According to DFT (r2SCAN), the (1 1 0) surface of full-Heusler Co2VSi has a work function Φ of 4.65 eV.
According to DFT (r2SCAN), triclinic Ag16In8Al8OSe31 (P1) has a mean atomic volume of 25.8 Å^3/atom.
According to DFT (r2SCAN), MgGaO(BO3) (Pnma) has a modulus of elasticity in shear of 82 GPa and a Young's modulus of 210 GPa.
At the HSEsol level, MgCd2ZnTe4 (I-4) shows a mean atomic volume of 32.2 Å^3/atom.
According to r²SCAN+rVV10, rhombohedral BaEu7Er8Te16 (R-3m) has a modulus of elasticity in shear of 32 GPa and a Young's modulus of 79 GPa.
At the r²SCANh level, HoCrO3 (Pnma) (remark: 4f moments left out) shows a magnetic moment of 0.00 μB per atom.
At the r²SCAN+U, at the ground state's structure level, Gd2GeB2O8 (P21/c) shows an estimated depth of the Ce³⁺ 5d level below the conduction band edge of 0.88 eV.
At the DFT (r2SCAN) level, a boron interstitial defect (B_i) in cubic Zr3Cu3O (Fd-3m) (remark: with a doubt in its output) shows a B–host binding energy for a single guest atom of 0.21 eV.
At the r²SCAN+rVV10 level, the (0 1 1) surface of orthorhombic CsPbBr3 (Pnma) shows a surface energy σ of 0.28 J m⁻².
At the r²SCAN+rVV10 level, the (1 0 -1) surface of triclinic Sb2OS2 (P-1) shows a surface energy σ of 0.20 J m⁻².
At the DFT (r2SCAN) level, tetragonal GaBP2 (I-42d) shows a mean atomic volume of 15.5 Å^3/atom.
At the r²SCAN+U level, α-NiMoO4 (C2/m) shows a volumetric mass density of 4.92 g cm⁻³ and an E_hull (compound itself excluded from the hull) of -61 meV/atom.
According to r²SCAN+rVV10, Cu4TiSe4 (I-42m) has a mean atomic volume of 19.4 Å^3/atom.
According to r²SCAN+rVV10, Ca4IrO6 (R-3c) has a mean atomic volume of 12.6 Å^3/atom. Experiment gives it a volume of 12.59 Å³/atom (293 K, diffraction).
At the hybrid DFT (HSE06) level, monoclinic FeO (C2/c) shows a largest local moment of 3.39 Bohr magnetons, a magnetization of 0.00 T and an energy of the lowest non-ferromagnetic order relative to the ferromagnetic state of -54 meV per magnetic atom. When FeO (Fm-3m) is measured, the ordered moment is 4.03 μB (for Fe, for the composition Fe₀.₉₉O, at 8 K, by neutron diffraction, on a powder).
According to r²SCAN+rVV10, a neutral vacancy on the tellurium sublattice (VTe) in tetragonal NaCuTe (P4/nmm) (Te-rich) has a formation enthalpy of 2.54 eV.
At the r²SCAN+U level, monoclinic CuAs2O6 (C2/m) shows a mean atomic volume of 9.9 Å^3/atom.
According to DFT (r2SCAN), the (0 0 1) surface of monoclinic CsCr5S8 (C2/m) (remark: on (001), next to Cr and S) has a DFT-r2SCAN reaction barrier for H2 dissociation starting from the free molecule and clean surface of 0.268 eV, a kinetic barrier to dissociation of surface-bound H2 with the r2SCAN meta-GGA of 0.36 eV, an ETS(H2 dissociation, r²SCAN) of 0.27 eV and a r2SCAN dissociative adsorption energy of H2 (adjacent fragments) of 0.00 eV.
According to DFT (r2SCAN), CoTh3Te2 (Cmcm) has a volumetric mass density of 10.45 g cm⁻³, an E_hull (compound itself excluded from the hull) of 223 meV/atom, a cohesive energy of 5.28 eV per atom and a total DOS at the Fermi energy of 0.67 per eV per atom.
According to r²SCAN+rVV10, Pr4SbTe3 (I4/mmm) has an E_f of -1.67 eV per atom.
According to DFT (r2SCAN), Hf3ZrO8 (P-1) has an electronic dielectric constant of 4.62, a lowest optical phonon frequency at Γ of 88 cm^-1 and a max. Gamma-point phonon frequency (incl. LO/TO splitting) of 806 cm^-1.
At the hybrid DFT (HSE06) level, cubic In2Ge2O7 shows a calculated minimum vertical gap between the valence and conduction bands of 3.18 eV. Experimentally, In2Ge2O7 (C2/m) has a band gap of 4.43 eV.
According to band alignment in G0W0 (on r²SCAN's bands), the (1 0 2) surface of tetragonal BeInAlTe4 (I-4) (against: ZnTe) has an IP (G0W0) of 6.49 eV, an E_vac − E_CBM (G_0W_0) of 4.37 eV, a ΔEc relative to ZnTe (G0W0) of -0.83 eV, a G₀W₀ VBO for holes coming from ZnTe of 0.30 eV and a G0W0 barrier min(Φe, Φh) for injection from ZnTe of -0.83 eV.
According to DFT (r2SCAN), orthorhombic ZnInAlO4 (Cmcm) has a volumetric mass density of 5.59 g cm⁻³, an E_hull (compound itself excluded from the hull) of 92 meV/atom and a cohesive energy of 4.94 eV per atom.
According to hybrid DFT (HSE06), monoclinic Li5TiP3 (P2_1/c) has a calculated minimum vertical gap between the valence and conduction bands of 1.83 eV, a volumetric mass density of 1.93 g cm⁻³ and an E_hull (compound itself excluded from the hull) of 8 meV/atom.
According to DD-r²SCANH with spin-orbit coupling, triclinic AgZn3InS5 (P1) has a calculated E_gap of 2.86 eV.
According to hybrid DFT (HSE06), SrZn2P2 (P-3m1) has a calculated E_gap of 1.51 eV. Experiment gives it an optical gap of 1.7 eV (an indirect gap, at an unstated temperature, from a diffuse-reflectance Tauc plot, on a powder).
According to DFT (r2SCAN), trigonal RbAg2SbS4 (P3_221) has a volumetric mass density of 4.25 g cm⁻³, an E_hull (compound itself excluded from the hull) of -7 meV/atom and a cohesive energy of 3.11 eV per atom.
According to DFT (r2SCAN), the (0001) surface of hexagonal Hf5Si3 (P6_3/mcm) has a work function Φ of 3.41 eV.
At the DFT (r2SCAN) level, the (0 0 1) surface of tetragonal AgAlGeSe4 (I-4) shows a surface energy σ of 0.55 J m⁻².
At the DFT (r2SCAN) level, monoclinic Ag2HgGeSeS3 (Pc) shows an E_f of -0.28 eV per atom.
According to DFT (r2SCAN), Er2Ni12Ge7 (P-6) (remark: 4f moments left out) has a magnetic moment of 0.00 μB per atom.